Computed values

| Crystal | Space group | System | measured | Functional | Remark | Result |
|---|---|---|---|---|---|---|
| B$_2$AsSb | No. 115 | - | - | PBEsol on HSE06 bands with spin–orbit coupling | doubtful | directionally averaged electron mobility at 300 K 592.2 cm²/(V s); 300 K electron mobility parallel to the basal plane 627.6 cm²/(V s); average electron mobility perpendicular to the stress at 300 K 627.6 cm²/(V s); μ$_p$ at 300 K (isotropic average) 3346 cm²/(V s); hole drift mobility μ$_p$ (⊥ c, T = 300 K) 3345 cm²/(V s); mobility of holes in the c direction at 300 K 3347 cm²/(V s) |
| InGaAl2N4 | R3m | -2.4% biaxial strain parallel to (0001) | - | PBEsol on HSE06 bands with spin–orbit coupling | - | directionally averaged electron mobility at 300 K 627.2 cm²/(V s); average electron mobility in the strained plane at 300 K 542.5 cm²/(V s); μ$_n$ (300 K, normal to strain plane) 796.7 cm²/(V s); μ$_p$ at 300 K (isotropic average) 22.27 cm²/(V s); average μ$_h$ in the strain plane at 300 K 33.39 cm²/(V s); hole mobility μ$_⊥$ at 300 K (perpendicular to the strain plane) 0.027 cm²/(V s) |
| BeZnSn$_2$N$_4$ | No. 82 | - | - | PBEsol on HSE06 bands with spin–orbit coupling | - | directionally averaged electron mobility at 300 K 1406 cm²/(V s); 300 K electron mobility parallel to the basal plane 1469 cm²/(V s); electron mobility μ$_e$ in the c direction at 300 K 1279 cm²/(V s); μ$_p$ at 300 K (isotropic average) 96.88 cm²/(V s); hole drift mobility μ$_p$ (⊥ c, T = 300 K) 101.5 cm²/(V s); mobility of holes in the c direction at 300 K 87.65 cm²/(V s) |
| GeSi$_3$ | No. 156 | under biaxial strain of +1.2% in the (0001) plane | - | PBEsol on HSE06 bands with spin–orbit coupling | doubtful | directionally averaged electron mobility at 300 K 663.4 cm²/(V s); average electron mobility in the strained plane at 300 K 905.1 cm²/(V s); μ$_n$ (300 K, normal to strain plane) 180.0 cm²/(V s); μ$_p$ at 300 K (isotropic average) 2952 cm²/(V s); average μ$_h$ in the strain plane at 300 K 3562 cm²/(V s); hole mobility μ$_⊥$ at 300 K (perpendicular to the strain plane) 1730 cm²/(V s) |
| CsAlSi | P63/mmc | - | - | PBEsol on HSE06 bands with spin–orbit coupling | - | directionally averaged electron mobility at 300 K 383.4 cm²/(V s); 300 K electron mobility parallel to the basal plane 480.4 cm²/(V s); electron mobility μ$_e$ in the c direction at 300 K 189.5 cm²/(V s); μ$_p$ at 300 K (isotropic average) 92.94 cm²/(V s); hole drift mobility μ$_p$ (⊥ c, T = 300 K) 110.4 cm²/(V s); mobility of holes in the c direction at 300 K 57.93 cm²/(V s) |
| ScGaAl$_2$N$_4$ | No. 6 | - | - | PBEsol on HSE06 bands with spin–orbit coupling | - | directionally averaged electron mobility at 300 K 541.7 cm²/(V s) |
| Sc2GaAlN4 | C2/m | at 4 GPa | - | PBEsol on HSE06 bands with spin–orbit coupling | - | directionally averaged electron mobility at 300 K 376.6 cm²/(V s); μ$_p$ at 300 K (isotropic average) 191.7 cm²/(V s) |
| Al$_3$PAs$_2$ | No. 119 | - | - | PBEsol on HSE06 bands with spin–orbit coupling | - | directionally averaged electron mobility at 300 K 493.8 cm²/(V s); 300 K electron mobility parallel to the basal plane 485.4 cm²/(V s); electron mobility μ$_e$ in the c direction at 300 K 510.6 cm²/(V s); μ$_p$ at 300 K (isotropic average) 184.7 cm²/(V s); hole drift mobility μ$_p$ (⊥ c, T = 300 K) 192.3 cm²/(V s); mobility of holes in the c direction at 300 K 169.4 cm²/(V s) |
| Zn$_2$SiO$_4$ (zinc silicate) | No. 121 | +1% uniaxial deformation along [001] | - | PBEsol on HSE06 bands with spin–orbit coupling | - | directionally averaged electron mobility at 300 K 91.16 cm²/(V s); μ$_n$ (∥ stress, 300 K) 93.46 cm²/(V s); average electron mobility perpendicular to the stress at 300 K 90.01 cm²/(V s) |
| LiBaScAs2 | I-4m2 | - | - | PBEsol on HSE06 bands with spin–orbit coupling | - | directionally averaged electron mobility at 300 K 73.99 cm²/(V s); 300 K electron mobility parallel to the basal plane 60.94 cm²/(V s); electron mobility μ$_e$ in the c direction at 300 K 100.1 cm²/(V s); μ$_p$ at 300 K (isotropic average) 33.30 cm²/(V s); hole drift mobility μ$_p$ (⊥ c, T = 300 K) 26.47 cm²/(V s); mobility of holes in the c direction at 300 K 46.96 cm²/(V s) |
| rock-salt SrSe | Fm-3m | - | - | PBEsol on HSE06 bands with spin–orbit coupling | - | directionally averaged electron mobility at 300 K 49.55 cm²/(V s); average electron mobility in the strained plane at 300 K 49.55 cm²/(V s); μ$_n$ (300 K, normal to strain plane) 49.55 cm²/(V s) |
| MgAl$_2$Se$_4$ | No. 121 | - | - | PBEsol on HSE06 bands with spin–orbit coupling | - | directionally averaged electron mobility at 300 K 389.7 cm²/(V s); 300 K electron mobility parallel to the basal plane 412.4 cm²/(V s); electron mobility μ$_e$ in the c direction at 300 K 344.3 cm²/(V s) |
| B1 magnesia | - | +2% uniaxial deformation along [001] | unstrained MgO (Fm-3m): electron mobility 10 cm²/(V s) | PBEsol on HSE06 bands with spin–orbit coupling | - | directionally averaged electron mobility at 300 K 275.1 cm²/(V s); μ$_n$ (∥ stress, 300 K) 267.6 cm²/(V s); average electron mobility perpendicular to the stress at 300 K 278.9 cm²/(V s) |
| cubic cadmium sulphide | No. 216 | +1.5% uniaxial deformation along [111] | unstrained CdS (sphalerite, F-43m): electron mobility 20 cm²/(V s); unstrained CdS (wurtzite, P63mc): hole mobility 50 cm²/(V s) (300 K) | PBEsol on HSE06 bands with spin–orbit coupling | - | directionally averaged electron mobility at 300 K 411.2 cm²/(V s); μ$_n$ (∥ stress, 300 K) 424.0 cm²/(V s); average electron mobility perpendicular to the stress at 300 K 404.7 cm²/(V s); μ$_p$ at 300 K (isotropic average) 31.54 cm²/(V s); hole mobility along the stress direction at 300 K 19.53 cm²/(V s); average hole mobility perpendicular to the stress at 300 K 37.55 cm²/(V s) |
| Al2TeSe | R3m | - | - | PBEsol on HSE06 bands with spin–orbit coupling | - | directionally averaged electron mobility at 300 K 76.43 cm²/(V s); 300 K electron mobility parallel to the basal plane 90.86 cm²/(V s); electron mobility μ$_e$ in the c direction at 300 K 47.56 cm²/(V s); μ$_p$ at 300 K (isotropic average) 109.0 cm²/(V s); hole drift mobility μ$_p$ (⊥ c, T = 300 K) 38.30 cm²/(V s); mobility of holes in the c direction at 300 K 250.5 cm²/(V s) |
| zincblende aluminum nitride | - | - | AlN (P63mc): electron mobility 426 cm²/(V s); AlN (wurtzite, P63mc): hole mobility 14 cm²/(V s) (highest value) | PBEsol on HSE06 bands with spin–orbit coupling | - | directionally averaged electron mobility at 300 K 630.3 cm²/(V s); μ$_n$ (∥ stress, 300 K) 630.3 cm²/(V s); average electron mobility perpendicular to the stress at 300 K 630.3 cm²/(V s); μ$_p$ at 300 K (isotropic average) 27.31 cm²/(V s); hole mobility along the stress direction at 300 K 27.31 cm²/(V s); average hole mobility perpendicular to the stress at 300 K 27.31 cm²/(V s) |
| ScGaN$_2$ | No. 156 | -3% uniaxial deformation along [1$\bar{1}$00] | - | PBEsol on HSE06 bands with spin–orbit coupling | - | directionally averaged electron mobility at 300 K 855.9 cm²/(V s); μ$_n$ (∥ stress, 300 K) 1013 cm²/(V s); average electron mobility perpendicular to the stress at 300 K 777.4 cm²/(V s); μ$_p$ at 300 K (isotropic average) 29.78 cm²/(V s); hole mobility along the stress direction at 300 K 63.55 cm²/(V s); average hole mobility perpendicular to the stress at 300 K 12.89 cm²/(V s) |
| ScAlN$_2$ | No. 115 | - | - | PBEsol on HSE06 bands with spin–orbit coupling | doubtful | directionally averaged electron mobility at 300 K 327.4 cm²/(V s); 300 K electron mobility parallel to the basal plane 346.4 cm²/(V s); electron mobility μ$_e$ in the c direction at 300 K 289.3 cm²/(V s); average electron mobility in the strained plane at 300 K 317.9 cm²/(V s); μ$_n$ (300 K, normal to strain plane) 346.4 cm²/(V s) |
| ZrSSe | No. 156 | under biaxial strain of +2% in the (0001) plane | - | PBEsol on HSE06 bands with spin–orbit coupling | - | directionally averaged electron mobility at 300 K 19.58 cm²/(V s); average electron mobility in the strained plane at 300 K 25.30 cm²/(V s); μ$_n$ (300 K, normal to strain plane) 8.136 cm²/(V s); μ$_p$ at 300 K (isotropic average) 34.02 cm²/(V s); average μ$_h$ in the strain plane at 300 K 20.39 cm²/(V s); hole mobility μ$_⊥$ at 300 K (perpendicular to the strain plane) 61.27 cm²/(V s) |
| P (phosphorus) | No. 38 | under biaxial strain of +1% in the (001) plane | unstrained P (Cmce): electron mobility 220 cm²/(V s) (polycrystal, 295 K, Hall mobility, Hall effect); unstrained P (black, Cmce): hole mobility 400 cm²/(V s) (polycrystal, 300 K, Hall mobility) | PBEsol on HSE06 bands with spin–orbit coupling | - | directionally averaged electron mobility at 300 K 155.1 cm²/(V s); average electron mobility in the strained plane at 300 K 159.5 cm²/(V s); μ$_n$ (300 K, normal to strain plane) 146.2 cm²/(V s); μ$_p$ at 300 K (isotropic average) 60.81 cm²/(V s); average μ$_h$ in the strain plane at 300 K 62.55 cm²/(V s); hole mobility μ$_⊥$ at 300 K (perpendicular to the strain plane) 57.34 cm²/(V s) |
| ZnTe (zinc telluride) | No. 164 | - | ZnTe (F-43m): electron mobility 340 cm²/(V s) (298 K), hole mobility 0.01 m²/(V s) (300 K, p-type), hole mobility 100 cm²/(V s) (298 K); ZnTe (phase not stated): electron mobility 340 cm²/(V s) (single crystal, n-type, strongly illuminated); ZnTe (sphalerite, F-43m): electron mobility 340 cm²/(V s) (298 K); ZnTe (zinc blende, F-43m): hole mobility 100 cm²/(V s) (approximate) | PBEsol on HSE06 bands with spin–orbit coupling | - | directionally averaged electron mobility at 300 K 436.1 cm²/(V s); 300 K electron mobility parallel to the basal plane 609.2 cm²/(V s); electron mobility μ$_e$ in the c direction at 300 K 89.92 cm²/(V s); μ$_p$ at 300 K (isotropic average) 145.9 cm²/(V s); hole drift mobility μ$_p$ (⊥ c, T = 300 K) 174.8 cm²/(V s); mobility of holes in the c direction at 300 K 88.00 cm²/(V s) |
| SiC | P-6m2 | at 2 GPa | SiC (4H) at ambient pressure: hole mobility 120 cm²/(V s) (300 K, bulk); SiC (4H, P63mc) at ambient pressure: electron mobility 1000 cm²/(V s), electron mobility 0.1 m²/(V s) (along c), hole mobility 120 cm²/(V s) (in the basal plane, 298 K), hole mobility 120 cm²/(V s) (along c, 298 K); SiC (6H, P63mc): electron mobility 400 cm²/(V s) (in the basal plane, 300 K, donor density 1e16 cm-3) | PBEsol on HSE06 bands with spin–orbit coupling | - | directionally averaged electron mobility at 300 K 269.2 cm²/(V s); 300 K electron mobility parallel to the basal plane 347.6 cm²/(V s); electron mobility μ$_e$ in the c direction at 300 K 112.5 cm²/(V s); μ$_p$ at 300 K (isotropic average) 83.01 cm²/(V s); hole drift mobility μ$_p$ (⊥ c, T = 300 K) 98.84 cm²/(V s); mobility of holes in the c direction at 300 K 51.36 cm²/(V s) |
| half-Heusler NbIrGe | - | +1.5% uniaxial deformation along [111] | - | PBEsol on HSE06 bands with spin–orbit coupling | - | directionally averaged electron mobility at 300 K 681.2 cm²/(V s); μ$_n$ (∥ stress, 300 K) 697.1 cm²/(V s); average electron mobility perpendicular to the stress at 300 K 673.2 cm²/(V s); μ$_p$ at 300 K (isotropic average) 129.0 cm²/(V s); hole mobility along the stress direction at 300 K 105.1 cm²/(V s); average hole mobility perpendicular to the stress at 300 K 140.9 cm²/(V s) |
| ZrAuGa | No. 216 | +1.5% uniaxial deformation along [001] | - | PBEsol on HSE06 bands with spin–orbit coupling | - | directionally averaged electron mobility at 300 K 397.0 cm²/(V s); μ$_n$ (∥ stress, 300 K) 440.2 cm²/(V s); average electron mobility perpendicular to the stress at 300 K 375.4 cm²/(V s); μ$_p$ at 300 K (isotropic average) 86.95 cm²/(V s); average hole mobility perpendicular to the stress at 300 K 94.05 cm²/(V s) |